1. AlCoNi (No. 216): MEAM (force field) atomic volume 14.2 Å^3/atom
2. ordered Na₀.₅Li₀.₅H (No. 123): PW91 (remark: doubtful: it includes the strain energy of another functional's geometry) energy of mixing ΔE_mix (reference states: NaH and LiH, both in space group Fm3̄m) 65.70 meV per atom
3. GaTe, freestanding sheet: GGA-PBE unit cell dimension a 4.135 Å, b-axis length 7.156 Å, average nearest-neighbour interatomic distance 2.587 Å, vertical height h between the lowest and highest atoms 5.017 Å, mean interatomic distance between tellurium and its 3 nearest neighbouring atoms 2.705 Å
4. NiPt₂Fe (No. 47), (110) surface plane, film 8.6 angstroms in thickness: optB88-vdW magnetic moment 1.09 Bohr magnetons per atom
5. NiFeYSi₂ (No. 119): GGA-PBE (remark: doubtful: it includes the strain energy of another functional's geometry) E_f -0.75 eV per atom
6. MoTaS₂Se₂ (No. 187), Bi replacing Ta, 1 out of 4: r²SCAN+rVV10 (remark: doubtful: it includes the strain energy of another functional's geometry) substitution energy E_sub 4.88 eV
7. SnO₂ (No. 154), (0001) surface plane, film 10.4 angstroms in thickness: LAK electron affinity 5.38 eV; vs expt.: SnO2 (P42/mnm): electron affinity = 4.5 eV
8. Ge₅Si₂C (No. 156), (112̄0) surface plane, film 9.4 angstroms in thickness: GGA-PBE theoretical electronic band gap 0.18 eV
9. CdMgTe2 (P3m1), (11-20) surface, 4.6 Å film: LDA theoretical electronic band gap 2.78 eV
10. R8 Si (R-3), neutral Si vacancy (site 2 of 2), 32-atom cell, from the pure elements: optB88-vdW (remark: doubtful: it includes the strain energy of another functional's geometry) formation energy 2.91 eV
11. ordered AlSe₀.₅S₀.₅ (No. 164): PBE+D3(BJ) theoretical minimum direct energy gap 2.356 eV
12. Zr₃CN₂ (No. 139), B replacing N, 1 out of 10: GGA-PBEsol unit cell dimension a 3.261 Å, c 13.86 Å, mean distance between the dopant and its 6 nearest neighbours 2.327 Å, relative change in mean atomic volume 1.268 %
13. hexagonal diamond Sn (P63/mmc), (0001) surface, 11.6 Å film, hydrogen-capped: GGA-PBE work function 4.54 eV
14. Cu (Fm-3m): LAK atomic volume 12.3 Å^3/atom; vs expt.: volume = 11.81 Å³/atom (diffraction)
15. WSeTe (No. 187), Bi replacing Se, 1 out of 8: PBE+D3(BJ) substitution energy E_sub 2.21 eV
16. ScAl3C3 (P63/mmc), Pb substituting for Al (4-fold site), 1 in 24: PET-MAD-S 1.6+D3(BJ) (machine-learned potential) substitution energy E_sub 4.05 eV
17. Ag (Fm-3m), (111) surface, 12.0 Å film: SCC-DFTB (tight binding) surface energy per unit area 1.09 J m-2; vs expt.: Ag (Fm-3m): mean surface energy = 1.14 J/m²
18. ordered In₀.₅Ga₀.₅N (No. 31): GGA-PBEsol unit cell dimension a 3.343 Å, b-axis length 5.880 Å, c 5.409 Å, ρ_calc 6.640 g cm⁻³, average nearest-neighbour interatomic distance 1.989 Å, mean interatomic distance between indium and its 4 nearest neighbouring atoms 2.138 Å
19. ordered RbAl₀.₂₅Ga₀.₇₅O₂ (No. 115): GGA-PBEsol atomic volume 17.7 Å^3/atom
20. NbLiO₃, (101̄1) thin film, approximately 9 Å thick: HSE06@PBE theoretical electronic band gap 5.53 eV
21. RuNi (No. 123): GGA-PBEsol E_f 0.16 eV per atom
22. ordered InP₀.₅As₀.₂₅Sb₀.₂₅ (No. 1), Sn replacing Sb, 1 out of 4: HSE06 (remark: doubtful: the step to a band edge, which was taken from another method's bands, may not hold here) theoretical occupied-unoccupied gap 0.000 eV
23. InAl₃AsBi₃ (No. 8), (010) surface plane, film 8.9 angstroms in thickness: GGA-PBEsol average nearest-neighbour interatomic distance 2.630 Å, distance between the top and bottom atomic planes of the slab 7.873 Å, shortest interatomic distance 2.454 Å
24. ordered W₀.₅Mo₀.₅Ge₀.₅Si₁.₅ (No. 8), Ga replacing Ge, 25% Ga substitution: revTPSS D(E) averaged from about 0.4 eV below to about 0.4 eV above E_F 0.220 states/eV per atom